Calculated properties

Formula  Symmetry  System  measured  Method  Remark  Result
YMoN3  No. 40  -  -  PET-OMAD-S (machine-learned potential)  without LO-TO splitting  highest zone-center phonon 899 cm-1
Mn2B  No. 70  +3% (100) biaxial strain  unstrained Mn2B (orthorhombic, FeCrB type, Fddd): density 7.19 g/cm³ (single crystal, X-ray diffraction)  r²SCAN  -  lattice constant a 4.029 Å; lattice constant b 7.290 Å; lattice constant c 14.59 Å; density 7.483 g/cm³; mean distance to the nearest neighbour 2.123 Å; shortest distance from B to its first shell of neighbours 2.082 Å
NaAg3HfS4  No. 46  -  -  GGA-PBEsol  -  hole mass (harmonic mean over directions) 1.419 m_e; energy relative to the P-43m order 90.31 meV/atom
FeZn6  No. 225  ferromagnetic  -  MS2  doubtful  spin polarisation near the Fermi level 17.30 %
K2NiF4-type Sr2MoO4  -  ε_[001] = -1%, uniaxial  unstrained Sr2MoO4 (K2MgF4 type, I4/mmm): a = 3.92, c = 12.84 Å  r²SCAN  -  lattice constant a 3.907 Å; lattice constant c 12.83 Å; density 5.683 g/cm³; mean distance to the nearest neighbour 2.126 Å; shortest distance from Mo to its first shell of neighbours 1.953 Å; longest distance from Mo to its first shell of neighbours 2.099 Å
Ni3Fe2Co  Cm  -  -  MACE-MPA-0 (machine-learned potential)  without LO-TO splitting  highest zone-center phonon 239 cm-1
RbCrSnSe4  No. 1  P1 atomic arrangement with 67% mixed pairs  -  HSE06  -  magnetic moment 0.43 μB/atom
Cs2NiBi2  Cmcm  -  -  r²SCAN  -  electron effective mass 0.32 m_e
Y4InGaN2  No. 187  -  -  BEEF-vdW  -  theoretical band gap 0.00 eV
Sb2S2Te  I4/mmm  -  -  r2SCAN+rVV10  -  density of states within about 0.2 eV of the Fermi level 0.289 states/eV per atom
Li3GaN2  No. 206  -3% biaxial strain in (110), no Poisson relaxation  unstrained Li3GaN2 (Ia-3): optical gap 4.15 eV (optical absorbance)  HSE06  -  theoretical smallest direct gap 3.735 eV; hole mass (harmonic mean over directions) 0.714 m_e
Mg3La3Pt2Pd  No. 189  -1% (0001) biaxial strain  -  GGA-PBEsol  -  volume 22.7 Å³/atom
BaMnAs  No. 129  -  -  rev-vdW-DF2  -  magnetic moment 0.61 μB/atom
zinc-blende CdS  -  ε_[110] = +2%, uniaxial  unstrained CdS (wurtzite, P63mc): electron mass 0.205 m_e (single crystal, exciton magneto-absorption)  LDA  -  electron effective mass 0.10 m_e
Mn2P2O7  No. 14  -  -  HSE06  -  theoretical band gap 4.73 eV
ZrGeSiN4  No. 74  -  -  MACE-MPA-0 (machine-learned potential)  -  lowest optical phonon at the zone centre (negative if imaginary) -66.58 cm⁻¹
Cs2K4I5Br  No. 38  -  -  r²SCAN  -  volume 49.0 Å³/atom
MgTiCdGa  Pmmm  -  -  r²SCAN  -  formation energy -0.20 eV/atom
Tl2SeCl4Br2  No. 139  -  -  HSE06  -  formation energy -0.62 eV/atom
Co2CuAl  No. 123  -  -  HSE06  doubtful: it relaxed to a cell whose proportions differ from the given one's by over 8%  lowest optical phonon at the zone centre (negative if imaginary) 162.7 cm⁻¹
tetragonal CaTiO3  No. 140  -  volume 11.76 Å³/atom (298 K, diffraction)  SOGGA11  -  volume 11.6 Å³/atom
SrCaPd2Al4Si2  No. 5  -  -  r²SCAN  -  formation energy -0.60 eV/atom
Mg3HgTi4N8  No. 1  -  -  vdW-DF2  -  theoretical band gap 1.79 eV
MgSc2SnN4  Pmm2  -  -  PET-MAD-S 1.6 (machine-learned potential)  -  lowest optical phonon at the zone centre (negative if imaginary) 92.95 cm⁻¹